Computed values

1. Sn2TiO4 (P4_2/mbc, #135), Tl_Sn, 1 in every 8 substituted: HSE06 (remark: doubtful: it includes the strain energy of another functional's geometry) substitutional energy 1.49 eV
2. strontium yttrate (Cmcm, #63): PBEsol calculated widest band gap in the vicinity of the Fermi level 3.074 eV, calculated E_LUMO − E_HOMO 3.074 eV; vs experiment: SrY2O4 (Pnma): band gap = 6.1 eV (vacuum-ultraviolet reflectance)
3. Ti4Co (I4/m, #87): r2SCAN ΔHf -0.11 eV/atom
4. BaNi2Si, (100) thin film, about 10 Å thick, with strontium in place of the outermost barium: HISS+SOC calculated energy gap 0.00 eV